Calculated properties

hexagonal NaSiAs (P63mc, no. 186) by r²SCAN => volume 22.5 Å³ per atom
ErSI (R-3m) by r2SCAN+rVV10 => volume 30.3 Å³ per atom
rhombohedral KNa5As2 (R-3m, no. 166) by r²SCAN => volume 23.4 Å³ per atom
tetragonal TlInAs2 (P-4m2, no. 115) by r2SCAN+rVV10 => volume 29.1 Å³ per atom
Ti3PO2 (P-3m1) by r²SCAN => volume 11.7 Å³ per atom
trigonal Y2NiGa3 (P3m1, no. 156) by r²SCAN => volume 19.6 Å³ per atom
orthorhombic TlPSe2S (Immm, no. 71) by r²SCAN => volume 27.8 Å³ per atom
monoclinic TeO2 (tellurium dioxide) (P21, no. 4) by r2SCAN+rVV10 => volume 15.2 Å³ per atom; vs experiment: TeO2 (P41212): volume = 14.66 Å³/atom (diffraction)
delafossite copper gallium oxide (R-3m, no. 166) by r²SCAN => volume 10.9 Å³ per atom; vs experiment: volume = 11.32 Å³/atom (diffraction)
orthorhombic RbBa2O (Cmme, no. 67) by r2SCAN+rVV10 => volume 58.5 Å³ per atom
tetragonal AcTe3S (P4/nmm, no. 129) by vdW-DF-cx => volume 30.3 Å³ per atom
Rb3Ta3O6(BO3)2 (P-62m) by r²SCAN => volume 13.4 Å³ per atom
rhombohedral BiAlTe (R-3m, no. 166) by HSE06+D3 => volume 31.5 Å³ per atom
rhombohedral LuSF (R-3m, no. 166) by r²SCAN => volume 18.3 Å³ per atom; vs experiment: volume = 18.72 Å³/atom (diffraction)
LaCoBe2 (R-3m) by r2SCAN+rVV10 => volume 15.7 Å³ per atom
monoclinic NbOBrCl (C2/c, no. 15) by r²SCAN => volume 23.1 Å³ per atom
hexagonal Ag2Ga (P-6m2, no. 187) by r²SCAN => volume 17.1 Å³ per atom
orthorhombic Bi2BrF7 (Imm2, no. 44) by r2SCAN+rVV10 => volume 15.0 Å³ per atom
tetragonal LuAlTe (P4/nmm, no. 129) by GGA-PBEsol => volume 23.6 Å³ per atom
OsBeSi (P4/nmm) by r²SCAN => volume 11.6 Å³ per atom
monoclinic Li10Hf2MoN8 (P21/m, no. 11) by HSE => volume 9.8 Å³ per atom
Li3CoF5 (P3) by r2SCAN+U => volume 9.4 Å³ per atom
rhombohedral Ba5Nd6O5(BO3)6 (R3m, no. 160) by r²SCAN => volume 14.7 Å³ per atom
Ba2WO5 (Pnma) by r²SCAN => volume 15.3 Å³ per atom
hexagonal CaBC (P-6m2, no. 187) by GGA-PBEsol => volume 10.1 Å³ per atom
chalcopyrite copper iron sulfide by HSE => volume 18.6 Å³ per atom; vs experiment: volume = 18.22 Å³/atom (diffraction)
cubic YCd2In (Fm-3m, no. 225) by GGA-PBEsol => volume 22.8 Å³ per atom
monoclinic MoO2Br2 (molybdenum dibromide dioxide) (Cc, no. 9) by r2SCAN+D4 => volume 22.7 Å³ per atom
CaIn2Te (I4/mmm) by r2SCAN+rVV10 => volume 30.6 Å³ per atom
rhombohedral HfBH (R-3m, no. 166) by GGA-PBEsol => volume 9.1 Å³ per atom
Ca(SCN)2 (P42/nmc) by r2SCAN+rVV10 => volume 18.1 Å³ per atom; vs experiment: Ca(SCN)2 (C2/c): volume = 17.37 Å³/atom (diffraction)
monoclinic CuHgAlSe3 (Cm, no. 8) by HSE => volume 24.2 Å³ per atom